Relaxed structures from a DFT study of InAs (F-43m) with Sb on 6.25% of the As sites (1.1×10²¹ cm⁻³); periodic array of neutral dopants, at the undoped r2SCAN+rVV10 lattice

They can include metastable forms, forms that only their symmetry keeps from distorting, and reference structures, such as a clean host or a free molecule. Many lattices were held, and may come from another functional.

A doped cell (In16SbAs15), relaxed in r2SCAN on the undoped crystal's lattice:
{"group": "I-43m", "cell": {"a": 12.165}, "sites": [["As", "6b", 0, 0, 0.5], ["As", "24g", 0.0001, 0.252, 0.252], ["In", "8c", 0.1313, 0.1313, 0.8687], ["In", "24g", 0.1239, 0.1239, 0.3749], ["Sb", "2a", 0, 0, 0]]}
